Simulation summary

We ran GW (G0W0@PBEsol) on hexagonal Y$_{2}$ScAlO$_{6}$ (No. 187) (+1% biaxial strain in the (0001) plane) and found that its theoretical E$_{gap}$ is 5.55 eV.

We ran RPBE on rocksalt magnesium sulphide (-1.5% uniaxial strain along [001], other dimensions held) and found that its theoretical E$_{gap}$ is 2.83 eV.

When SiO2 (I4/mmm) (-3% uniaxial strain along [100], other dimensions held) is calculated with r2SCAN, the theoretical E$_{gap}$ is 6.06 eV. In experiments on unstrained SiO2 (quartz, P3121), the band gap is 9.0 eV (approximate).

When AuLiGa (F-43m) is calculated with PBEsol, the theoretical E$_{gap}$ is 0.00 eV.

When ZrSn3S4Se4 (P3m1) is calculated with LAK, the theoretical E$_{gap}$ is 0.65 eV.

We ran HSE06 on HfSe2 (Pa-3) (at 2 GPa) and found that its theoretical E$_{gap}$ is 0.52 eV. Experiment gives HfSe2 (phase not stated) at ambient pressure a band gap of 1.13 eV (single crystal, 298 K, indirect, E perpendicular to c, optical transmission).

When rhombohedral scandium sesquiselenide (No. 166) is calculated with r2SCAN+rVV10, the theoretical E$_{gap}$ is 1.31 eV. When Sc2Se3 (Fddd) is measured, the band gap is 2.13 eV.

When hexagonal WSeTe (No. 187) (+1% biaxial strain in the (0001) plane, other dimensions held) is calculated with rev-vdW-DF2, the theoretical E$_{gap}$ is 0.53 eV.

We ran HSE03 on La2Nb2O9 (C2/m) and found that its theoretical E$_{gap}$ is 0.00 eV.

When CaAl2Si2-type BaCd$_{2}$As$_{2}$ (No. 164) is calculated with HSE03, the theoretical E$_{gap}$ is 0.79 eV. Experiment gives it a band gap of 0.73 eV (powder, photoluminescence).

When hexagonal ordered Sn$_{0.5}$Si$_{0.5}$C (No. 186) is calculated with HSE06@PBE, the theoretical E$_{gap}$ is 1.96 eV.

We ran revPBE on trigonal Sr$_{3}$Hf$_{2}$TaO$_{9}$ (No. 164) and found that its theoretical E$_{gap}$ is 0.00 eV.